* AlBiPAs (Pmm2): SCAN calculated energy gap 0.00 eV
* PbS (Cmcm), under 6 GPa: mBJ calculated energy gap 1.45 eV; vs observed: PbS (NaCl type, Fm-3m) at ambient pressure: band gap 0.42 eV (300 K, direct)
* Au2Cu3 (Fdd2): DFT (r2SCAN) calculated energy gap 0.00 eV
* AuAs<sub>3</sub>O<sub>6</sub> (P2/m): DFT (LDA) calculated energy gap 0.28 eV
* AlRbSe<sub>2</sub>O<sub>8</sub> (P-3m1), under 8 GPa: hybrid DFT (HSE06) calculated energy gap 5.43 eV
* K<sub>3</sub>Cs<sub>3</sub>Sb<sub>2</sub> (R-3m): hybrid DFT (HSE06) calculated energy gap 0.17 eV
* Y6ScBN8 (P2/m): DFT (PBEsol) calculated energy gap 0.18 eV
* B1 KBr: DFT (r2SCAN) calculated energy gap 5.10 eV; vs observed: band gap 7.3 eV (threshold of recombination-luminescence excitation)
* SnBr<sub>3</sub> (R-3): r²SCAN+rVV10 calculated energy gap 2.66 eV
* Sc<sub>2</sub>MgO<sub>4</sub> (Cmce), in the unit cell of MgLu<sub>2</sub>O<sub>4</sub>: DFT (PBEsol) calculated energy gap 3.19 eV
* AlIn<sub>2</sub>ScN<sub>4</sub> (P4/mmm): r²SCAN0 calculated energy gap 2.89 eV
* CdHgS2 (R3m): hybrid DFT (HSE06) calculated energy gap 1.08 eV
* Pb7Se3Te4 (R-3m), R-3m order with 14% unlike pairs: hybrid DFT (HSE06) calculated energy gap 0.86 eV
* β-acetonitrile (C2H3N) (Cmc21), at 1 GPa: HSE12 calculated energy gap 8.42 eV
* MgO: rev-vdW-DF2 calculated energy gap 4.76 eV; vs observed: band gap 7.8 eV (magnesia)
* In<sub>3</sub>ScC<sub>3</sub> (P6<sub>3</sub>/mmc): GW (G0W0@HSE06) calculated energy gap 1.02 eV
* BiInAu<sub>3</sub> (P3m1): hybrid DFT (HSE06) calculated energy gap 0.00 eV
* C<sub>3</sub>H<sub>6</sub>N<sub>6</sub>O<sub>5</sub> (P2<sub>1</sub>/c), under 6 GPa: rVV10 calculated energy gap 1.54 eV
* C6H8B2O4 (P-1), -1.2% biaxial strain in the (010) plane: N12-SX calculated energy gap 4.31 eV
* SnNa<sub>2</sub>BrI<sub>3</sub> (I4mm), under 3 GPa: DFT (r2SCAN) (remark: doubtful: the k-mesh, or the interpolation on it, may be too coarse) calculated energy gap 0.60 eV
* BiCu<sub>2</sub>SbS<sub>2</sub>Cl<sub>4</sub> (Amm2): DFT (LDA) (remark: doubtful: it relaxed to a cell whose proportions differ from the given one's by over 8%) calculated energy gap 0.52 eV
* In<sub>3</sub>Y<sub>6</sub>O<sub>2</sub> (I4/mmm), +2.4% biaxial strain in (001), no Poisson relaxation: hybrid DFT (HSE06) calculated energy gap 0.00 eV
* Al<sub>3</sub>In<sub>4</sub>Sb<sub>7</sub> (R3m), R3m atomic arrangement with 43% mixed pairs: DFT (r2SCAN) calculated energy gap 0.69 eV
* Nb<sub>6</sub>Ta (I4/mmm), +2.4% biaxial strain in (001), no Poisson relaxation: hybrid DFT (HSE06) calculated energy gap 0.00 eV